Calculated properties

compound; symmetry; measured; functional; result
dipotassium hexafluorozirconate (K2ZrF6); Cmcm; volume = 14.46 Å³/atom (diffraction); r2SCAN meta-GGA; volume 14 Å³ per atom
C14H16F3NO2; P-1; -; r²SCAN+rVV10 shifted to the HSE06 gap; "onset of direct absorption at 1 per μm 5.42 eV; theoretical onset above band gap 0.08 eV; onset of direct absorption at 10 per μm 5.43 eV; direct absorption at 589 nm 0.00 per μm; efficiency of an ideal solar cell 0.5 μm thick by direct absorption 0.0 %"
manganese disulphide (MnS2); C2/m; MnS2 (Pa-3): ordered moment = 5 μB (for Mn, 4.2 K); r²SCAN+rVV10; largest spin moment within a sphere 2.92 μB
Pb2BrF3; C2/m; -; r2SCAN meta-GGA; "mean Bader basin volume (Pb) 22.4 Å³; mean Bader basin volume (Br) 37.6 Å³; mean Bader basin volume (F) 13.5 Å³"
Cu2AuSbSe4; I-42m; -; r2SCAN meta-GGA; density 6.60 g/cm³
SrCaRhGa; R3m; -; r²SCAN+rVV10; "plasma frequency 4.02 eV; rms Fermi velocity 5.35 ×10⁵ m/s; resistivity times mean free path 17.2 ×10⁻¹⁶ Ω m²; lowest plasma frequency 3.49 eV; highest plasma frequency 4.27 eV; resistivity times mean free path along best axis 16.1 ×10⁻¹⁶ Ω m²"
Tl3Y3HfS8; R-3m; -; r²SCAN+rVV10; "mean Bader basin volume (Tl) 30.2 Å³; mean Bader basin volume (Y) 14.4 Å³; mean Bader basin volume (Hf) 12.5 Å³; mean Bader basin volume (S) 30.3 Å³"
mitrofanovite Pt3Te4; R-3m; -; r²SCAN+rVV10; "absorption of a small sphere in water (400 to 700 nm) 17 μm²/μm³; absorption of a small sphere in water (700 to 1350 nm) 3.7 μm²/μm³"